DFT results

HfSi4C5(100) (I-4, No. 82), 7.1 Å film | r2SCANh (remark: doubtful: the step to a band edge, which was taken from another method's bands, may not hold here) | computed band gap 0.5 eV
Ag(001) (Fm-3m, No. 225), 14.2 Å film | SCC-DFTB (tight binding) | computed band gap 0.0 eV; vs measured: bulk Ag (Fm-3m): band gap 0 eV (a metal, no gap)
RuLaSr2O6 (R-3, No. 148) | optB88-vdW | computed band gap 0.3 eV
AlBNP (P3m1), (11-20) surface, 9.5 Å film | r2SCAN | computed band gap 1.9 eV
GeS2-II | PBEsol+D3(BJ) | computed band gap 2.3 eV; vs measured: GeS2 (phase not stated): band gap 3.4 eV
β-Ga2O3(100) (C2/m, No. 12), 17.9 Å film | PBE+D4 | computed band gap 2.2 eV; vs measured: bulk Ga2O3 (β, C2/m): optical gap 4.7 eV (single crystal, (100) face, UV transmission)
GaIn4As2Sb3 (Cm, No. 8) | HSE06 | computed band gap 0.2 eV
B2AlP2As(11-20) (P3m1, No. 156), 7.0 Å film | HSE06 | computed band gap 1.5 eV
Zn3Ba3AsPTeO14 (P3, No. 143) | PBEsol+D3(BJ) | computed band gap 2.5 eV
ordered Zr0.5Ti0.5Si(010) (Pmn2_1, No. 31), 13.5 Å film | PBE | computed band gap 0.0 eV
ordered Cd0.5Hg0.5S (Pmn2_1, No. 31) | HSE06@PBE | computed band gap 1.2 eV
2H-SiC(10-10) (P6_3mc, No. 186), 5.3 Å film, hydrogen-capped | rev-vdW-DF2 | computed band gap 3.6 eV; vs measured: bulk SiC (2H, P63mc): band gap 3.2 eV